DFT results

| Formula | Symmetry | System | Method | Remark | Top optical phonon [cm⁻¹] | experiment |
|---|---|---|---|---|---|---|
| Sc3As2Te | P-3m1 | - | PET-MAD-S 1.6 (machine-learned potential) | without LO-TO splitting | 240 | - |
| Ca$_{3}$Mo$_{2}$O$_{7}$ (calcium molybdenum oxide) | I4/mmm | - | DFT (PBEsol) | without LO-TO splitting | 739 | - |
| diiron trisulfide | P$\bar{3}$1c | - | DFT (PBEsol) | without LO-TO splitting | 398 | - |
| MgNbOsAl intermetallic | F$\bar{4}$3m | - | vdW-DF | without LO-TO splitting | 356 | - |
| copper silver sulfide | Cmcm | - | SevenNet-0 (machine-learned potential) | without LO-TO splitting | 276 | - |
| Mo$_{5}$Co intermetallic | C2/m | - | MACE-MPA-0 (machine-learned potential) | without LO-TO splitting | 191 | - |
| GePdS | Pca2$_{1}$ | - | PET-MAD-S 1.6 (machine-learned potential) | without LO-TO splitting | 341 | - |
| ordered CdSe$_{0.2}$Te$_{0.8}$ | I$\bar{4}$m2 | - | CAM-B3LYP | without LO-TO splitting | 177 | - |
| MnPtSe$_{4}$ (manganese platinum selenide) | C2/m | - | BEEF-vdW | doubtful: it relaxed to a cell whose proportions differ from the given one's by over 8%; without LO-TO splitting | 253 | - |
| CaCu$_{2}$GeS$_{2}$Se$_{2}$ | C2 | - | MACE-MPA-0 (machine-learned potential) | without LO-TO splitting | 352 | - |
| AuBa$_{2}$BrO$_{2}$ | R$\bar{3}$m | - | SevenNet-0 (machine-learned potential) | without LO-TO splitting | 550 | - |
| SrNiAl$_{2}$ intermetallic | Cmcm | - | MACE-MPA-0 (machine-learned potential) | without LO-TO splitting | 316 | - |
| Ca$_{2}$MgNi$_{4}$In$_{3}$ intermetallic | P$\bar{4}$m2 | - | SevenNet-0 (machine-learned potential) | doubtful: it relaxed to a cell whose proportions differ from the given one's by over 8%; without LO-TO splitting | 256 | - |
| ZrFeSi (zirconium iron silicide) | P4/nmm | - | DFT (PBEsol) | without LO-TO splitting | 418 | - |
| NbS$_{2}$Se$_{2}$Sn | P$\bar{3}$m1 | - | rVV10 | without LO-TO splitting | 336 | - |
| AuScSe$_{2}$ (gold scandium selenide) | P3m1 | - | DFT (r2SCAN) | without LO-TO splitting | 261 | - |
| ZrPtAu$_{7}$ intermetallic | Imm2 | - | SevenNet-0 (machine-learned potential) | without LO-TO splitting | 156 | - |
| antiperovskite Ba$_{3}$OSn | - | uniaxial [001] strain of +3%, laterally clamped | DFT (PBEsol) | without LO-TO splitting | 167 | - |
| ordered Ga$_{0.25}$Al$_{0.75}$As | R3m | -3% biaxial strain parallel to (0001) | DFT (PBEsol) | without LO-TO splitting | 391 | - |
| WMo$_{2}$NbO$_{8}$ (tungsten molybdenum niobium oxide) | P2/m | - | PET-MAD-S 1.6 (machine-learned potential) | without LO-TO splitting | 691 | - |
| Fe$_{5}$NiSi$_{2}$ (iron nickel silicide) | P$\bar{4}$m2 | - | SevenNet-l3i5 (machine-learned potential) | without LO-TO splitting | 330 | - |
| C$_{2}$H$_{2}$N$_{2}$S$_{2}$ | Pbca | under 1.5 GPa | HSE06+D3(BJ) | without LO-TO splitting | 3216 | - |
| double perovskite barium manganese tungstate | Fm$\bar{3}$m | - | DFT (PBEsol) | not the ground state; without LO-TO splitting | 755 | highest zone-centre phonon = 810 cm⁻¹ (powder, Raman) |
| Fe4CoPd3 | P4/mmm | - | PET-OMat-S (machine-learned potential) | without LO-TO splitting | 242 | - |
| Ca$_{4}$PdO$_{6}$ (calcium palladium oxide) | R$\bar{3}$c | - | DFT (PBEsol) | without LO-TO splitting | 590 | - |
| CsRbReO$_{4}$ (cesium rubidium rhenium oxide) | I$\bar{4}$ | - | DFT (PBEsol) | without LO-TO splitting | 885 | - |
| Ag2HgSnS4 | Ama2 | - | SevenNet-l3i5 (machine-learned potential) | without LO-TO splitting | 323 | - |
| BiCuO$_{2}$ (bismuth copper oxide) | R$\bar{3}$m | - | MACE-MPA-0 (machine-learned potential) | without LO-TO splitting | 566 | - |
| Zr$_{4}$MoCo intermetallic | I422 | - | PET-OMat-S (machine-learned potential) | without LO-TO splitting | 204 | - |
| ordered TiVSi$_{2}$As$_{1.5}$P$_{0.5}$ | I4mm | - | PET-OMat-S (machine-learned potential) | without LO-TO splitting | 475 | - |
| STe$_{2}$Zn$_{3}$ | Imm2 | - | Stillinger-Weber (force field) | without LO-TO splitting | 420 | - |
| SrBiCuS2Se | Cmcm | - | PET-OMat-S (machine-learned potential) | without LO-TO splitting | 250 | - |